DFT results

InAl2P2Sb in P3m1 (+3.6% biaxial strain in the (0001) plane) was studied in r2SCAN meta-GGA, where its lattice constant a equals 4.246 Å, its lattice constant c equals 10.07 Å, its density equals 3.724 g/cm³, its mean distance to the nearest neighbour equals 2.504 Å, its shortest distance from In to its first shell of neighbours equals 2.555 Å and its longest distance from In to its first shell of neighbours equals 2.726 Å. Within r2SCAN meta-GGA, trigonal Sn<sub>3</sub>Ge<sub>8</sub>Si in P3m1, no. 156 is found to have a lattice constant a of 4.145 Å, a lattice constant c of 20.57 Å, a density of 5.237 g/cm³ and a mean distance to the nearest neighbour of 2.499 Å. defect chalcopyrite manganese thiogallate (-3% (001) biaxial strain) was studied in HSE06 hybrid DFT, where its lattice constant a equals 5.346 Å, its lattice constant c equals 10.61 Å, its density equals 3.534 g/cm³, its mean distance to the nearest neighbour equals 2.303 Å, its shortest distance from Ga to its first shell of neighbours equals 2.283 Å and its longest distance from Ga to its first shell of neighbours equals 2.285 Å. Measurements on unstrained MnGa2S4 (I-4) find a = 5.46 Å (single crystal, X-ray diffraction). Measurements on unstrained MnGa2S4 (α, C2/c) find a density of 3.6 g/cm³ (X-ray density). Within r2SCAN meta-GGA, tetragonal Ti<sub>3</sub>ZnAl<sub>2</sub> in P4/mmm, no. 123 is found to have a lattice constant a of 2.801 Å, a lattice constant c of 12.04 Å, a density of 4.623 g/cm³, a mean distance to the nearest neighbour of 2.791 Å and a mean distance from Al to its 12 nearest neighbours of 2.826 Å. monoclinic TiSnSe<sub>4</sub> in C2/m, no. 12 (-1.2% (100) biaxial strain) was studied in rVV10, where its lattice constant a equals 13.78 Å, its lattice constant b equals 3.689 Å, its lattice constant c equals 6.695 Å, its density equals 5.376 g/cm³, its mean distance to the nearest neighbour equals 2.632 Å and its shortest distance from Sn to its first shell of neighbours equals 2.752 Å. Within r2SCAN meta-GGA, monoclinic ordered ZnSnAs<sub>1.5</sub>Sb<sub>0.5</sub> in C2, no. 5 (-2.4% (001) biaxial strain) is found to have a lattice constant a of 13.06 Å, a lattice constant b of 5.832 Å, a lattice constant c of 6.079 Å, a density of 5.706 g/cm³, a mean distance to the nearest neighbour of 2.501 Å and a shortest distance from Zn to its first shell of neighbours of 2.443 Å. tetragonal zinc aluminum selenide in P-42m, no. 111 was studied in r2SCAN meta-GGA, where its lattice constant a equals 5.450 Å, its lattice constant c equals 5.639 Å, its density equals 4.316 g/cm³, its mean distance to the nearest neighbour equals 2.417 Å and its mean distance from Se to its 3 nearest neighbours equals 2.427 Å. In experiments on ZnAl2Se4 (chalcopyrite type, I-4), the density is 4.37 g/cm³. rhombohedral tin disulfide in R-3m, no. 166 was studied in r2SCAN+rVV10, where its lattice constant a equals 3.661 Å, its lattice constant c equals 18.07 Å, its density equals 4.342 g/cm³, its mean distance to the nearest neighbour equals 2.570 Å and its mean distance from S to its 3 nearest neighbours equals 2.570 Å. Experimentally, SnS2 (hexagonal, P-3m1) has a density of 4.5 g/cm³. rhombohedral HfSeH<sub>2</sub> in R-3m, no. 166 was studied in HSE06+D3, where its lattice constant a equals 3.455 Å, its lattice constant c equals 29.32 Å, its density equals 8.528 g/cm³, its mean distance to the nearest neighbour equals 2.179 Å, its shortest distance from Se to its first shell of neighbours equals 2.634 Å and its longest distance from Se to its first shell of neighbours equals 2.830 Å. Li2TlAsO4 in I-42m was studied in r2SCAN meta-GGA, where its lattice constant a equals 5.358 Å, its lattice constant c equals 7.430 Å, its density equals 5.561 g/cm³ and its mean distance to the nearest neighbour equals 1.928 Å. Within r2SCAN meta-GGA, tetragonal CaCo<sub>2</sub>SiGe in I4mm, no. 107 is found to have a lattice constant a of 3.897 Å, a lattice constant c of 10.10 Å, a density of 5.604 g/cm³ and a mean distance to the nearest neighbour of 2.417 Å. Within r2SCAN meta-GGA, hexagonal ordered KZnAs<sub>0.5</sub>Sb<sub>0.5</sub> in P-6m2, no. 187 is found to have a lattice constant a of 4.384 Å, a lattice constant c of 10.38 Å, a density of 3.899 g/cm³ and a mean distance to the nearest neighbour of 2.875 Å. Within r2SCAN meta-GGA, trigonal In<sub>4</sub>Al<sub>2</sub>PSb<sub>5</sub> in P3m1, no. 156 is found to have a lattice constant a of 4.451 Å, a lattice constant c of 22.10 Å, a density of 5.048 g/cm³, a mean distance to the nearest neighbour of 2.703 Å, a shortest distance from In to its first shell of neighbours of 2.572 Å and a longest distance from In to its first shell of neighbours of 2.839 Å. Within DFT (PBEsol), rhombohedral Ba<sub>2</sub>FeLi in R3m, no. 160 is found to have a lattice constant a of 4.512 Å, a lattice constant c of 24.27 Å, a density of 3.929 g/cm³ and a mean distance to the nearest neighbour of 2.986 Å. Within r2SCAN meta-GGA, tetragonal vanadium monoboride in I4<sub>1</sub>/amd, no. 141 is found to have a lattice constant a of 2.989 Å, a lattice constant c of 16.05 Å, a density of 5.721 g/cm³ and a mean distance to the nearest neighbour of 2.011 Å. Experiment gives VB (CrB type, Cmcm) a density of 5.44 g/cm³ (pycnometry). Al4Se3S3 in Cm (-0.5% uniaxial strain along [001]) was studied in r2SCAN+D3(BJ), where its lattice constant a equals 19.28 Å, its lattice constant b equals 3.662 Å, its lattice constant c equals 6.274 Å, its density equals 3.473 g/cm³, its mean distance to the nearest neighbour equals 2.317 Å and its shortest distance from S to its first shell of neighbours equals 2.201 Å. tetragonal MnRe<sub>3</sub>Ga<sub>4</sub>Si<sub>4</sub> in I4mm, no. 107 was studied in r2SCAN meta-GGA, where its lattice constant a equals 4.469 Å, its lattice constant c equals 15.98 Å, its density equals 10.46 g/cm³, its mean distance to the nearest neighbour equals 2.528 Å, its shortest distance from Ga to its first shell of neighbours equals 2.576 Å and its longest distance from Ga to its first shell of neighbours equals 3.160 Å. hexagonal PtPd in P-6m2, no. 187 was studied in DFT (PBEsol), where its lattice constant a equals 2.720 Å, its lattice constant c equals 4.632 Å, its density equals 16.87 g/cm³ and its mean distance to the nearest neighbour equals 2.720 Å. Hf3Te2 in I4/mmm was studied in r2SCAN+D3(BJ), where its lattice constant a equals 3.682 Å, its lattice constant c equals 18.21 Å, its density equals 10.64 g/cm³, its mean distance to the nearest neighbour equals 2.937 Å, its shortest distance from Hf to its first shell of neighbours equals 2.917 Å and its longest distance from Hf to its first shell of neighbours equals 3.682 Å. In experiments on it, a = 3.684, c = 17.901 Å (cell quoted from ICSD entry 75936). Within r2SCAN meta-GGA, orthorhombic germanium dioxide in Ima2, no. 46 (-2% [100] uniaxial strain) (remark: doubtful: two programs disagree under PBEsol) is found to have a lattice constant a of 10.68 Å, a mean distance to the nearest neighbour of 1.735 Å, a shortest distance from Ge to its first shell of neighbours of 1.726 Å and a longest distance from Ge to its first shell of neighbours of 1.751 Å. NbS in P-6m2 was studied in r2SCAN meta-GGA, where its lattice constant a equals 3.300 Å, its lattice constant c equals 3.314 Å, its density equals 6.640 g/cm³, its mean distance to the nearest neighbour equals 2.525 Å and its mean distance from S to its 6 nearest neighbours equals 2.525 Å. In the lab, it shows a = 3.32, c = 3.23 Å (WC type, S-poor, in equilibrium with Nb, X-ray powder diffraction). Within r2SCAN meta-GGA, rhombohedral In<sub>6</sub>WO<sub>12</sub> in R-3, no. 148 is found to have a lattice constant a of 9.518 Å, a lattice constant c of 8.950 Å, a density of 7.554 g/cm³, a mean distance to the nearest neighbour of 2.020 Å, a shortest distance from W to its first shell of neighbours of 1.926 Å and a longest distance from W to its first shell of neighbours of 1.926 Å. Experiment gives it a = 9.494, c = 8.952 Å. orthorhombic Na<sub>3</sub>InP<sub>2</sub> in Ibam, no. 72 (-1% (001) biaxial strain) was studied in r2SCAN meta-GGA, where its lattice constant a equals 6.620 Å, its lattice constant b equals 13.63 Å, its lattice constant c equals 6.492 Å, its density equals 2.787 g/cm³, its mean distance to the nearest neighbour equals 2.727 Å and its shortest distance from Na to its first shell of neighbours equals 2.812 Å. Within r2SCAN meta-GGA, PbFCl-type lanthanum fluorosulfide is found to have a lattice constant a of 4.049 Å, a lattice constant c of 6.965 Å, a density of 5.524 g/cm³ and a mean distance to the nearest neighbour of 2.700 Å. In experiments on LaSF (P4/nmm), a = 4.01 Å (PbFCl type, X-ray powder diffraction) and the density is 5.581 g/cm³ (tetragonal PbFCl type, X-ray density). Within r2SCAN meta-GGA, monoclinic Li<sub>3</sub>Tl<sub>2</sub>Br<sub>5</sub> in C2/m, no. 12 (+1% (001) biaxial strain) is found to have a lattice constant a of 14.77 Å, a lattice constant b of 4.261 Å, a lattice constant c of 10.10 Å, a density of 4.894 g/cm³, a mean distance to the nearest neighbour of 2.707 Å and a shortest distance from Br to its first shell of neighbours of 2.511 Å. triclinic Ag<sub>4</sub>S<sub>3</sub>O<sub>3</sub> in P1, no. 1 was studied in r2SCAN meta-GGA, where its lattice constant a equals 4.193 Å, its lattice constant b equals 5.942 Å, its lattice constant c equals 7.326 Å, its density equals 5.698 g/cm³, its mean distance to the nearest neighbour equals 2.115 Å and its shortest distance from Ag to its first shell of neighbours equals 1.991 Å. tetragonal ScPtLi<sub>2</sub> in P4/mmm, no. 123 (pressurized to 10 GPa) was studied in r2SCAN meta-GGA, where its lattice constant a equals 3.653 Å, its lattice constant c equals 4.460 Å, its density equals 7.083 g/cm³ and its mean distance to the nearest neighbour equals 2.583 Å. Within r2SCAN meta-GGA, monoclinic ordered RaSr<sub>0.5</sub>Ca<sub>0.5</sub>Br<sub>4</sub> in C2/m, no. 12 is found to have a lattice constant a of 17.58 Å, a lattice constant b of 5.422 Å, a lattice constant c of 9.345 Å, a density of 4.616 g/cm³, a mean distance to the nearest neighbour of 3.168 Å and a β of the conventional cell of 100.0 °. Within r2SCAN+D3(BJ), triclinic AlSeCl<sub>7</sub> in P1, no. 1 (pressurized to 4 GPa) is found to have a lattice constant a of 5.935 Å, a lattice constant b of 7.727 Å, a lattice constant c of 9.114 Å, a density of 2.906 g/cm³, a mean distance to the nearest neighbour of 2.135 Å and a shortest distance from Se to its first shell of neighbours of 2.147 Å. tetragonal TaPt<sub>2</sub>Ni in I-4m2, no. 119 was studied in r2SCAN meta-GGA, where its lattice constant a equals 3.831 Å, its lattice constant c equals 7.914 Å, its density equals 18.01 g/cm³ and its mean distance to the nearest neighbour equals 2.709 Å. Within HSE06 hybrid DFT, monoclinic KNaZnO<sub>2</sub> in C2/c, no. 15 is found to have a lattice constant a of 7.010 Å, a lattice constant b of 9.689 Å, a lattice constant c of 5.521 Å, a density of 3.499 g/cm³, a mean distance to the nearest neighbour of 2.189 Å and a β of the conventional cell of 126.2 °. NiZnGa in Imma was studied in r2SCAN meta-GGA, where its lattice constant a equals 5.167 Å, its lattice constant b equals 5.864 Å, its lattice constant c equals 5.842 Å, its density equals 7.272 g/cm³ and its mean distance to the nearest neighbour equals 2.439 Å.